r2SCAN run on C15 HfFe2 in Fd-3m finished: near-Fermi-level density of states (DOS, window half-width ≈ 0.2 eV) = 0.469 states/eV per atom, spin polarisation near the Fermi level = -2.40 %, G_Hill = 97.31 GPa, Hill-averaged Young's modulus = 241.2 GPa, C11 = 262.2 GPa, C12 = 100.3 GPa
r2SCAN run on rhombohedral Ag7Zr6F31 in R-3 finished: electron band mass = 0.75 m0
r2SCAN run on rhombohedral CaBi2TiO6 in R3, at 4 GPa finished: electron band mass = 1.43 m0
HSE06 run on tetragonal Ta8Re in I4/mmm finished: atomic volume = 17.6 Å³/atom
PBE0 run on monoclinic Cs2RbTl3I6 in C2/m, -3.6% biaxial strain in the (001) plane finished: calculated smallest direct gap = 4.616 eV
PBEsol run on tetragonal Mg5CuIn in P4/mmm finished: lowest zone-center optical phonon frequency (negative if imaginary) = 100.1 cm^-1
PBEsol+SOC run on Mn2NbS4 in C2/m finished: near-Fermi-level density of states (DOS, window half-width ≈ 0.2 eV) = 0.637 states/eV per atom, highest spin moment of any atom = 2.203 μB, largest absolute orbital contribution to an atom's magnetic moment = 0.026 μB
HSE06 run on wolframite-type ScTaO4, -2.4% uniaxial strain along [010] finished: unit-cell parameter a = 4.861 Å, cell parameter along the b axis = 5.562 Å, c-axis length = 5.129 Å, crystallographic density Dx = 6.946 g/cm^3, ⟨dNN⟩ = 1.952 Å, shortest Ta–neighbor distance in the first coordination shell = 1.889 Å
TASK run on monoclinic Cd5HgO6 in C2/m (remark: doubtful: so small a gap may close between the k-points) finished: calculated E_gap = 0.06 eV
PBEsol+DMFT run on InCoS2 in P63/mmc finished: maximum dynamically screened moment of a d shell in the paramagnetic state = 0.050 μB, largest instantaneous d-electron local moment = 1.290 μB, m*/m_band = 1.092
LDA run on tetragonal V2Sb in I4/mmm finished: near-Fermi-level density of states (DOS, window half-width ≈ 0.2 eV) = 1.019 states/eV per atom, mean Fermi speed = 3.022 10⁵ m/s
vdW-DF-C09 run on trigonal Mn2Rh3Sb in P-3m1 finished: net spin moment = 1.54 Bohr magnetons per atom
rVV10 run on trigonal TaW3S7Te in P3m1 finished: near-Fermi-level density of states (DOS, window half-width ≈ 0.4 eV) = 0.226 states/eV per atom
PBEsol run on Sr2Pt4AgSb3 in P-4m2 (remark: doubtful) finished: near-Fermi-level density of states (DOS, window half-width ≈ 0.2 eV) = 0.391 states/eV per atom
r2SCAN run on orthorhombic MnOs6Al5 in Cmmm finished: calculated E_gap = 0.00 eV
PBEsol run on MgCoIrSn in F-43m finished: atomic volume = 14.8 Å³/atom
r2SCAN run on rhombohedral BiGaCl6 in R-3 finished: electron band mass = 0.87 m0
HSE06 run on BaSb in C2/m (remark: doubtful: it includes the strain energy of another functional's geometry) finished: relative energy vs. the P-62m polymorph = 63.43 meV per atom
rev-vdW-DF2 run on tetragonal ReNi5Al in P4/mmm finished: near-Fermi-level density of states (DOS, window half-width ≈ 0.4 eV) = 0.893 states/eV per atom
EAM (force field) run on tetragonal Au4Cu3 in I4/mmm (remark: doubtful: it relaxed to a cell whose proportions differ from the given one's by over 8%) finished: C44 = 62.55 GPa, VRH Poisson's ratio = 0.395, isotropic aggregate VP = 3.476 km s⁻¹, S-wave velocity of the polycrystalline material = 1.449 km s⁻¹, Debye temperature from elastic constants = 198.4 K
PBEsol run on orthorhombic SrO2 in Pnma, -1.6% biaxial strain in the (001) plane finished: median photon energy of the optical transitions = 9.654 eV, strain energy = 2.755 meV per atom, average in-plane stress (σxx + σyy)/2 (tensile > 0) = -1.493 GPa
MACE-MPA-0 (machine-learned potential) run on Cd2Be3O5 in I-4m2 finished: G_Hill = 60.01 GPa, Hill-averaged Young's modulus = 158.6 GPa, C11 = 248.2 GPa, C12 = 50.42 GPa, C13 = 124.1 GPa, C33 = 263.5 GPa
PET-OMat-S (machine-learned potential) run on rhombohedral Fe4NiGa2 in R-3m, +0.75% biaxial strain in the (0001) plane finished: atomic volume = 12.2 Å³/atom
PET-MAD-S 1.6 (machine-learned potential) run on orthorhombic AgBiF4 in Pmn21 finished: formation energy from the elements = -2.15 eV/atom
r2SCAN run on rhombohedral MgAl2HfO6 in R3 finished: atomic volume = 9.7 Å³/atom
rSCAN run on tetragonal PtCoGeSi in P4mm finished: formation energy from the elements = -0.20 eV/atom
PET-OMat-S (machine-learned potential) run on LaMnC2 in P41 finished: C44 = 55.92 GPa, VRH Poisson's ratio = 0.314, isotropic aggregate VP = 5.806 km s⁻¹, S-wave velocity of the polycrystalline material = 3.022 km s⁻¹, Debye temperature from elastic constants = 416.3 K
PBEsol run on hexagonal Mn3Sn in P63/mmc finished: unit-cell parameter a = 5.368 Å, c-axis length = 4.248 Å, crystallographic density Dx = 8.883 g/cm^3, ⟨dNN⟩ = 2.494 Å, shortest Sn–neighbor distance in the first coordination shell = 2.688 Å, longest center-to-vertex distance in the Sn coordination polyhedron = 2.718 Å
r2SCAN run on monoclinic Ir3Co4Ag in Cm finished: calculated E_gap = 0.00 eV
r2SCAN run on As2O3 in P-421c finished: B0 = 14 GPa [experimental value: As2O3 (P21/c): bulk modulus 21 GPa (synchrotron powder diffraction in helium to 30 GPa)]
PBEsol run on CaZnO2 in Pmmn, +2.4% biaxial strain in the (001) plane, other dimensions held finished: strain energy = 12.43 meV per atom, average in-plane stress (σxx + σyy)/2 (tensile > 0) = 7.170 GPa
PET-OMat-S (machine-learned potential) run on tetragonal TaCu4Al3 in P4/mmm finished: G_Hill = 49.09 GPa, Hill-averaged Young's modulus = 131.6 GPa, C11 = 165.6 GPa, C12 = 117.9 GPa, C13 = 127.1 GPa, C33 = 162.5 GPa